Computed values

At the PBE0 level, PbCd2S2Se (P3m1, trigonal) shows a calculated lowest direct bandgap of 2.781 eV.
At the revPBE+D3(BJ) level, MgCdZnO3 (P3m1) (+1% biaxial strain in the (0001) plane) shows a calculated lowest direct bandgap of 0.192 eV.
At the r2SCAN0 level, Ge5Si (Imm2, orthorhombic) (+1% biaxial strain in the (001) plane, other dimensions held) (remark: doubtful: the step to a band edge, which was taken from another method's bands, may not hold here) shows a calculated lowest direct bandgap of 1.851 eV.
According to HSEsol, GeSi2C3 (P63mc, hexagonal) (-1.6% biaxial strain in the (11-20) plane) has a calculated lowest direct bandgap of 4.176 eV.
At the HSE06@PBE level, alpha-quartz SiO2 (P3221) shows a calculated lowest direct bandgap of 8.095 eV. Experiment gives SiO2 (P42/mnm) an optical gap of 8.75 eV (single crystal, 290 K, optical absorption threshold).
At the GW (G0W0 from PBE) level, BiOF (bismuthyl fluoride) (R-3m, rhombohedral) (-3.6% biaxial strain in the (0001) plane) shows a calculated lowest direct bandgap of 4.231 eV. In experiments on unstrained BiOF (matlockite (PbFCl) type, P4/nmm), the band gap is 3.6 eV.
According to GW (G0W0 from PBEsol), calcium cadmium oxide (Ca3CdO4) (Cmmm, orthorhombic) (-1.5% uniaxial strain along [100], other dimensions held) has a calculated lowest direct bandgap of 4.542 eV.
At the HSE06@PBE level, MgInAlO4 (Imma) (-2.25% biaxial strain in the (001) plane) shows a calculated lowest direct bandgap of 4.527 eV.
At the HSE06@PBE level, barium lead zirconium oxide (Ba2PbZrO6) (P4/mmm, tetragonal) shows a calculated lowest direct bandgap of 3.407 eV.
According to r2SCAN, zinc-blende gallium monoarsenide (F-43m, cubic) has a calculated lowest direct bandgap of 0.928 eV. Experiment gives it a band gap of 1.42 eV (cubic, direct).
At the HSE06@PBE level, SnGe3Si2N8 (Pm, monoclinic) (-0.8% biaxial strain in the (001) plane) shows a calculated lowest direct bandgap of 3.621 eV.
At the B3LYP level, Ti2Pt2GeSi (P-4m2, tetragonal) (+1.5% biaxial strain in the (001) plane, other dimensions held) shows a calculated lowest direct bandgap of 2.041 eV.
According to rVV10, SnGeSSe (Pm) (+1.5% biaxial strain in the (001) plane) has a calculated lowest direct bandgap of 0.914 eV.
According to MS2, ordered ZnS0.5Se0.5 (P3m1, trigonal) has a calculated lowest direct bandgap of 1.859 eV.
At the HSE06 level, Cu3SbS4 (I-43m, cubic) shows a calculated lowest direct bandgap of 1.658 eV. Experiment gives Cu3SbS4 (famatinite, I-42m) a band gap of 0.74 eV (298 K).
According to PBE, ordered Ge0.25Si0.75 (P3m1, trigonal) (+3% biaxial strain in the (0001) plane, other dimensions held) has a calculated lowest direct bandgap of 0.206 eV.
According to PBE, yttrium scandium gallium nitride (Y3Sc2GaN6) (P3m1, trigonal) has a calculated lowest direct bandgap of 1.038 eV.
At the PBE level, indium aluminum oxide (InAlO3) (R3c, rhombohedral) shows a calculated lowest direct bandgap of 2.532 eV.
At the HSE06 level, Ge2Sc2Te5 (Cm, monoclinic) shows a calculated lowest direct bandgap of 1.743 eV.
At the HSE06@PBE level, cadmium zinc sulfide (CdZn5S6) (P3m1, trigonal) (+2% biaxial strain in the (0001) plane) shows a calculated lowest direct bandgap of 2.523 eV.
At the GW (G0W0 from PBE) level, t-hafnium dioxide (+2% uniaxial strain along [001]) shows a calculated lowest direct bandgap of 6.370 eV. Measurements on unstrained HfO2 (monoclinic, P21/c) find a smallest direct gap of 5.61 eV (powder, 300 K, diffuse reflectance).
At the MS2 level, GaAl2P2N (P3m1, trigonal) (remark: doubtful: the gap is so narrow that the bands may be crossed or inverted) shows a calculated lowest direct bandgap of 0.126 eV.
According to HSE06, K5Sr2Bi3 intermetallic (I4/mmm, tetragonal) has a calculated lowest direct bandgap of 0.466 eV.
At the PBE level, GeZrO4 (P21/m, monoclinic) shows a calculated lowest direct bandgap of 3.874 eV.
According to GW (G0W0 from PBE), HfSiO4 (hafnium(IV) silicate) (Cmmm, orthorhombic) has a calculated lowest direct bandgap of 3.741 eV.
At the HSE06@PBE level, SnGeSi2O8 (Pm) (-0.75% biaxial strain in the (100) plane) shows a calculated lowest direct bandgap of 4.417 eV.
According to PBE+D3(BJ), ordered GaSe0.875S0.125 (P3m1, trigonal) (-2.4% biaxial strain in the (0001) plane) has a calculated lowest direct bandgap of 1.379 eV.
At the PBE0 level, lithium gold copper antimonide (Li4AuCuSb2) (R3m, rhombohedral) (+3% biaxial strain in the (0001) plane) shows a calculated lowest direct bandgap of 0.934 eV.
According to GW (G0W0 from PBE), ordered GaP0.25As0.75 (Amm2, orthorhombic) has a calculated lowest direct bandgap of 1.528 eV. In experiments on GaP0.25As0.75 (alloy, F-43m), the band gap is 1.72 eV (film, photoluminescence).
According to r2SCAN, Hf3GeO8 (P-4m2, tetragonal) has a calculated lowest direct bandgap of 1.531 eV.
At the PBE0 level, macedonite (lead titanium oxide) shows a calculated lowest direct bandgap of 4.274 eV.
At the r2SCANh level, SnSSe (P3m1, trigonal) shows a calculated lowest direct bandgap of 1.550 eV.